Computed values

Compound, Symmetry, Case, experiment, Functional, Computed band-gap energy [eV]
zinc(II) oxide, No. 194, -, ZnO (P63mc): band gap = 3.2 eV (300 K), HSE06@PBE, 2.36
ordered In₀.₅Ga₀.₅N, No. 156, -, "In0.5Ga0.5N (alloy, wurtzite, P63mc): band gap = 1.75 eV (film, 295 K, optical absorption)", GW (G₀W₀@PBE), 0.72
ordered Mg₀.₅Zn₀.₅O, No. 166, -1.5% strain applied along the [112̄0] axis, "Mg0.5Zn0.5O (alloy): band gap = 4.5 eV (film, metastable solid solution)", r2SCAN, 2.96
Cs₄P₃Br₃, No. 8, -, -, HSE06@PBE, 2.85
W₃NbS₇Se, No. 156, +1.6% strain applied along the [112̄0] axis, -, LDA, 0.00
ZnMg₂O₃, No. 164, +3% strain applied along the [0001] axis, -, GW (G₀W₀@PBE), 4.56
CuInTe2, R-3m, -, CuInTe2 (I-42d): band gap = 0.95 eV, PBE, 0.00
PtCoFe₂, No. 25, (001) plane strained biaxially by +0.8%, -, PBE+rVV10L, 0.00